Crystal, Symmetry, Case, lab value, Functional, Remark, Result
Co2Ni3Ag, P4/mmm, -, -, r2SCAN, -, volume 11.8 Å³/atom
zinc-blende BP, -, -2% (110) biaxial strain, -, PBEsol, -, "energy relative to the unstrained cell 13.88 meV/atom; mean in-plane stress, positive in tension -9.396 GPa"
CHf₂N₃Zr₂, "P4/mmm, no. 123", -, -, r2SCAN-L, -, energy of formation -1.70 eV/atom
Ba₂Cu₃S₅, "Cmmm, no. 65", +3% (001) biaxial strain, -, PBEsol+DMFT, -, largest lasting moment of a d shell in the paramagnet 0.026 μB; largest instantaneous moment of a d shell 0.478 μB; mass enhancement of the quasiparticles 1.006
Zr2CO, R-3m, +0.5% uniaxial strain along [0001], -, r2SCAN, -, lattice constant a 3.277 Å; lattice constant c 16.37 Å; density 6.887 g/cm³; mean distance to the nearest neighbour 2.301 Å; shortest distance from C to its first shell of neighbours 2.268 Å; longest distance from C to its first shell of neighbours 2.268 Å
Ba3CaSn2Bi2, Fmmm, -, -, PET-OMat-S (machine-learned potential), doubtful: the cell and its end members may not have kept one structure, energy of mixing from Ca2SnBi and Ba2SnBi in the P4/mmm structure 32.76 meV/atom
Bi4As2SeS3, Cm, -, -, r2SCAN, -, density 7.105 g/cm³; mean distance to the nearest neighbour 2.585 Å; lattice constant a 11.10 Å; lattice constant b 4.092 Å; lattice constant c 12.96 Å; β of the conventional cell 112.8 °
Zr2O, P-3m1, -, -, mBEEF, -, energy of formation -1.88 eV/atom
IrPdO4, Cmmm, +1.5% biaxial strain in the (001) plane, -, r2SCAN, -, net moment 0.21 μB/atom
cubic antiperovskite Ca₃GeO, -, under 2 GPa pressure, -, MACE-MPA-0 (machine-learned potential), -, lowest optical phonon at the zone centre (negative if imaginary) 106.1 cm⁻¹
hexagonal diamond Si, -, -1% uniaxial strain parallel to [0001], "unstrained Si (phase not stated): smallest direct gap 3.4 eV (4.2 K, at Γ point)", r2SCAN, -, computed smallest direct gap 1.280 eV
AuO₂Sc, "R-3m, no. 166", -, -, mTASK, -, hole mass (harmonic mean over directions) 0.430 m_e
Pb₂S₄SnZn, "Pmm2, no. 25", -, -, r2SCAN, -, energy of formation -0.55 eV/atom
Rb2NaInBr4, P2/m, -, -, PBEsol, -, static permittivity 9.5
As₂S₃Sb₂Te₃, "R-3m, no. 166", -, -, HSE06+D3(BJ), -, computed band gap 0.00 eV
ordered AlAs₀.₄P₀.₆, "R3m, no. 160", +1.5% (0001) biaxial strain, -, r2SCAN, without LO-TO splitting, top optical phonon 457 cm-1
Ga4PAs2Sb, I-4, -, -, TASK, -, mean electron mass 0.09 m_e
AuGaNi₂, "P4/mmm, no. 123", -, -, HSE06, -, volume 13.0 Å³/atom
Ni₆SbSi, "P4/mmm, no. 123", -, -, r2SCAN, -, energy of formation -0.25 eV/atom
Cu₄PbSnTe₆, "Cm, no. 8", -, -, PET-OMat-S (machine-learned potential), -, lowest optical phonon at the zone centre (negative if imaginary) 30.31 cm⁻¹
CuPS3, P42/mnm, -, -, r2SCAN+D4, -, static permittivity 8.5
O₂Te, "Pmc2₁, no. 26", -, O2Te (amorphous): optical gap 3.44 eV, B1WC, -, computed band gap 4.36 eV
Hf₂S₂Se₄Sn, "P3m1, no. 156", +1.5% (0001) biaxial strain, -, r2SCAN+D3(BJ), -, volume 25.1 Å³/atom
AuMg₂N, "R3m, no. 160", -, -, PET-OMAD-S (machine-learned potential), -, elastic constant C44 35.63 GPa; Poisson's ratio (Hill average) 0.292; longitudinal speed of sound in a polycrystal 4.497 km/s; transverse speed of sound in a polycrystal 2.438 km/s; elastic Debye temperature 334.1 K
Cu₂ZnZr, "Fm-3m, no. 225", -, -, r2SCAN, without LO-TO splitting, top optical phonon 224 cm-1
CuNi₂Sn, "I4/mmm, no. 139", -, CuNi2Sn (Fm-3m): volume 13.05 Å³/atom (diffraction), PET-MAD-S 1.6 (machine-learned potential), -, volume 12.9 Å³/atom
Se₈Sn₃Te, "R-3m, no. 166", +0.75% [11-20]/[0001] shear strain, -, optB88-vdW, -, density of states within about 0.4 eV of the Fermi level 0.180 states/eV per atom
La₂ScZn₃, "P4/mmm, no. 123", -, -, HSE06, -, computed band gap 0.00 eV
FeC2N2S2, C2/m, -, "a = 10.63, b = 3.742, c = 6.168 Å (10 K, neutron powder diffraction, on the paper's own axes)", r2SCAN+rVV10, not the ground state, lattice constant a 10.55 Å; lattice constant b 3.687 Å; lattice constant c 6.110 Å; density 2.481 g/cm³; mean distance to the nearest neighbour 1.422 Å; β of the conventional cell 104.3 °
Ga, "R-3m, no. 166", -, Ga (Cmce): highest zone-centre phonon 246 cm⁻¹ (Raman scattering), PET-OMat-S (machine-learned potential), without LO-TO splitting, top optical phonon 249 cm-1
Ag₂CuSbSe₄, "I-4, no. 82", -, -, HSE06, -, energy of formation -0.24 eV/atom
Au₂CuIn₂Pd, "P-4m2, no. 115", -, -, r2SCAN+SOC, -, computed band gap 0.00 eV